First-principles data

trigonal Hg3MgSeTe3 in #156 / r2SCAN meta-GGA / Voigt–Reuss–Hill shear modulus: 12.87 GPa / E_VRH: 34.96 GPa / C11: 59.31 GPa / C12: 35.48 GPa / C13: 27.47 GPa / C33: 69.71 GPa
triclinic PdZrHfS6 in #1, +2% biaxial strain parallel to (010) / r2SCAN meta-GGA (remark: doubtful) / average electron effective mass: 0.45 m_0
AuCl3 in P21/c, +1.5% biaxial strain in the (001) plane / rev-vdW-DF2 / strong-absorption edge at α = 10 × 10⁴ cm⁻¹: 1.546 eV / reflectance (589 nm): 26.89 % / n(589 nm): 2.184 / extinction coefficient at 589 nm: 1.346 / n(193 nm): 2.011 / extinction coefficient at 193 nm: 0.250
tetragonal Ta2ScYO8 in #82, using the YLuTa2O8 cell parameters / mBJ / computed E_gap: 4.85 eV
hexagonal In2AuIrMg4 in #187 / MACE-MPA-0 (machine-learned potential) / Voigt–Reuss–Hill shear modulus: 23.44 GPa / E_VRH: 63.34 GPa / C11: 110.2 GPa / C12: 85.96 GPa / C13: 27.23 GPa / C33: 139.9 GPa
BaO6Br2 in C2/c / HSE06 hybrid DFT / bulk modulus B_0: 22 GPa
cubic CuIr in #221 / MS-B86bl / atomic volume: 12.7 Å³/atom
orthorhombic Xe in #69 / rVV10 / atomic volume: 59.6 Å³/atom
FePdPtAu5 in Pmm2 / PET-OMat-S (machine-learned potential) (remark: not the ground state) / Voigt–Reuss–Hill shear modulus: 25.43 GPa / E_VRH: 72.20 GPa / ν_H: 0.420 / longitudinal wave velocity of the polycrystalline aggregate: 3.316 km s⁻¹ / polycrystalline transverse sound velocity: 1.233 km s⁻¹ / Debye temperature Θ_D from the average sound velocity: 163.2 K
tetragonal TaBaNO2 in #123 / r2SCAN meta-GGA / hole eff. mass (directional harmonic avg.): 0.313 m_0 / Voigt–Reuss–Hill shear modulus: 136.8 GPa / E_VRH: 335.6 GPa / C11: 380.4 GPa / C12: 110.3 GPa
cubic RuTa3 in #223 / HSE03 / electronic density of states near the Fermi level (within about 0.2 eV): 0.532 states/eV per atom
monoclinic Fe2P2O7 in #12 / DFT-LDA / atomic volume: 10.5 Å³/atom [expt.: Fe2P2O7 (P21/c): volume 11.11 Å³/atom (298 K, diffraction)]
BaNbO3 in Pm-3m, at 12 GPa / DFT (PBEsol) / bulk modulus B_0: 240 GPa
orthorhombic BiYO2Se in #63 / HSE06 hybrid DFT / largest O–ligand distance in the first coordination shell: 2.266 Å
monoclinic Al2TeS4 in #12, under +1.5% shear between [010] and [100] / DFT-LDA / hole eff. mass (directional harmonic avg.): 0.994 m_0
PbGe3Si14C2 in Pm, +2% biaxial strain in the (100) plane / N12 / computed E_gap: 0.00 eV
rhombohedral BiLuC3N6 in #146 / HLE16 / average electron effective mass: 1.24 m_0
hexagonal AlInS3 in #194, -1% biaxial strain parallel to (10-10) / DFT (PBEsol) / lowest optical phonon frequency at Γ (imaginary shown as negative): 48.59 cm⁻¹
monoclinic ordered Ta1.5Nb0.5O5 in #8, under 4 GPa / r2SCAN meta-GGA / largest O–ligand distance in the first coordination shell: 2.194 Å / change in cell volume: -1.669 %
A15 Nb3Ge, ε_biax = -1.5% in the (111) plane, all other strains zero / SG4 (remark: doubtful: the cells may differ in a second way, such as a distortion that only some of them made, so their differences needn't come from the stated change) / electronic density of states near the Fermi level (within about 0.2 eV): 1.320 states/eV per atom
rhombohedral Al3ScBN5 in #160 / TASK / hole eff. mass (directional harmonic avg.): 0.680 m_0
orthorhombic Ti2Pb2O5 in #47 / r2SCAN meta-GGA / electronic density of states near the Fermi level (within about 0.2 eV): 0.298 states/eV per atom
tetragonal Ga2Cr2Lu in #139 / DFT (PBEsol) / total magnetic moment per atom: 0.00 μ_B/atom
Mn8O in Fm-3m / DFT-LDA (remark: doubtful: the cell isn't fully relaxed) / ΔH_f: -0.33 eV atom⁻¹
monoclinic CuFeSr2O4 in #12 / PBE0 / computed E_gap: 3.34 eV
beta-MoSi2 in #180, -0.5% [11-20] uniaxial strain / r2SCAN meta-GGA / median optical transition energy: 3.324 eV / total energy per atom referenced to zero strain: 0.440 meV/atom / uniaxial stress (tension positive): -2.019 GPa
tetragonal SnTiSr3O7 in #107 / r2SCAN+rVV10 / ΔH_f: -3.05 eV atom⁻¹
hexagonal FeHfAs in #189 / r2SCAN meta-GGA (remark: not the ground state; doubtful) / C44: 120.1 GPa / ν_H: 0.275 / longitudinal wave velocity of the polycrystalline aggregate: 5.031 km s⁻¹ / polycrystalline transverse sound velocity: 2.802 km s⁻¹ / Debye temperature Θ_D from the average sound velocity: 374.8 K
tetragonal AgCo2Ta2 in #127 / r2SCAN meta-GGA / bulk modulus B_0: 209 GPa
Hf2Rh in I4/mmm / r2SCAN meta-GGA / electronic density of states near the Fermi level (within about 0.2 eV): 0.681 states/eV per atom / Fermi velocity averaged over the Fermi surface: 3.925 10⁵ m/s
monoclinic Nb3Zr2Te4 in #8 / DFT (PBEsol) / electronic density of states near the Fermi level (within about 0.2 eV): 0.470 states/eV per atom
tetragonal In2MgSe4 in #82 / PET-OMat-S+D3(BJ) (machine-learned potential) / Voigt–Reuss–Hill shear modulus: 15.20 GPa / E_VRH: 39.15 GPa / C11: 40.33 GPa / C12: 24.37 GPa / C13: 25.86 GPa / C33: 44.71 GPa